Calculated properties

LiMgPdSn in F-43m by PBEsol => cell length a 6.426 Å, density ρ 6.416 g cm⁻³, mean nearest-neighbour distance 2.783 Å; vs experimental value: a = 6.42 Å (diffraction)